PtTaNbTe₆ in Cm, no. 8, (001) in-plane biaxial strain of +3% by hybrid DFT (HSE06) → density of states within about 0.2 eV of the Fermi level 0.183 states/eV per atom
Nb₃WPt₈ in Immm, no. 71 by HSE12s → volume 15.8 Å³ per atom
BaCa₃O₄ in Cmmm, no. 65, 3 GPa by rigid-ion Morse (force field) → volume 14.8 Å³ per atom
Cd2HfZrN4 in P2/m by hybrid DFT (HSE06) → computed band gap 2.76 eV
1T-NbSe₂ in P3̄m1, no. 164, ε_[11̄00] = -1.2%, uniaxial by r²SCAN+D3(BJ) → volume 21.7 Å³ per atom [observed: unstrained NbSe2 (P-6m2): volume = 22.24 Å³/atom (diffraction)]
AgAlS₂ in R3m, no. 160 by PET-OMAD-S (machine-learned potential) → bulk modulus 85 GPa
W₂VReS₈ in Imm2, no. 44 by rev-vdW-DF2 → mean electron effective mass 0.76 electron masses
orthorhombic WO₃ in Pbcn, no. 60, 4 GPa by hybrid DFT (HSE06) (remark: doubtful: the result may have an error that comes from the set-up or the analysis) → hole mass (harmonic mean over directions) 1.838 m_e